Simulation summary

HfN$_{6}$V$_{4}$Zr (C2/m, no. 12) was studied in PET-OMat-S (machine-learned potential), where its heat of formation equals -1.24 eV atom⁻¹.
BiSnTe$_{4}$V (R3m, no. 160) was studied in rev-vdW-DF2, where its heat of formation equals -0.19 eV atom⁻¹.
C$_{5}$Si$_{4}$Ta$_{2}$ (R-3m, no. 166) was studied in optB88-vdW (remark: doubtful: it includes the strain energy of another functional's geometry), where its heat of formation equals -0.06 eV atom⁻¹.
TiReS₂Se₂ (P3m1) was studied in r2SCAN+rVV10 (remark: doubtful: it includes the strain energy of another functional's geometry), where its heat of formation equals -0.79 eV atom⁻¹.
Within PBE+U, O$_{7}$Rb$_{2}$V$_{2}$Zn (Cc, no. 9) is found to have a heat of formation of -2.28 eV atom⁻¹.
SrFeSiO2 (P4/mmm) was studied in GGA-PBE, where its heat of formation equals -0.66 eV atom⁻¹.
Within MACE-MPA-0 (machine-learned potential), full-Heusler AlCrMn$_{2}$ is found to have a heat of formation of -0.21 eV atom⁻¹.
Within GGA-PBEsol, As$_{2}$GaIn$_{4}$Sb$_{3}$ (R3m, no. 160) is found to have a heat of formation of -0.11 eV atom⁻¹.
Ge₂TaSbTe₅ (P3m1) was studied in rev-vdW-DF2, where its heat of formation equals -0.04 eV atom⁻¹.
Sr2HfNbO6 (P4/mmm) was studied in BLYP, where its heat of formation equals -3.32 eV atom⁻¹.
CrTaTe₄ (P2/m) (moments aligned ferromagnetically) was studied in vdW-DF-cx (remark: doubtful: it includes the strain energy of another functional's geometry), where its heat of formation equals -0.22 eV atom⁻¹.
Within DFT-LDA, HfGeSiO6 (P2) (remark: doubtful: it includes the strain energy of another functional's geometry) is found to have a heat of formation of -2.80 eV atom⁻¹.
Within PET-OMat-S (machine-learned potential), S$_{3}$Sn$_{5}$Te$_{2}$ (I4/mmm, no. 139) is found to have a heat of formation of -0.33 eV atom⁻¹.
BHfPt$_{6}$Zr (P4mm, no. 99) was studied in GGA-PBE, where its heat of formation equals -0.87 eV atom⁻¹.
Within PET-MAD-S 1.6 (machine-learned potential), AsAu$_{2}$Na$_{4}$Sb (Amm2, no. 38) is found to have a heat of formation of -0.57 eV atom⁻¹.
H$_{2}$Na$_{2}$OS (Pm, no. 6) was studied in vdW-DF-C09, where its heat of formation equals -1.16 eV atom⁻¹.
S$_{5}$Ta$_{2}$ (Pmmn, no. 59) was studied in GGA-PBE, where its heat of formation equals -0.73 eV atom⁻¹.
MoSSe (P-3m1) was studied in PBE+D3(BJ), where its heat of formation equals -0.84 eV atom⁻¹.
Within DFT-LDA, B20 NiSi (P2$_{1}$3, no. 198) (remark: doubtful: it includes the strain energy of another functional's geometry) is found to have a heat of formation of -0.40 eV atom⁻¹. In the lab, NiSi (Pnma) shows a formation enthalpy of -0.447 eV/atom.
Ni$_{6}$S$_{2}$Sb (I4mm, no. 107) was studied in r²SCAN, where its heat of formation equals -0.25 eV atom⁻¹.
AsIn$_{2}$Sb (P3m1, no. 156) was studied in GGA-PBE, where its heat of formation equals -0.16 eV atom⁻¹.
FeCo2 (P-3m1) was studied in PET-OMat-S (machine-learned potential), where its heat of formation equals 0.04 eV atom⁻¹.
BiGe$_{2}$LiO$_{6}$ (P4/mmm, no. 123) was studied in SevenNet-0 (machine-learned potential), where its heat of formation equals -1.47 eV atom⁻¹.
Within r2SCAN+rVV10, ScPdZn (Cmcm) is found to have a heat of formation of -0.75 eV atom⁻¹.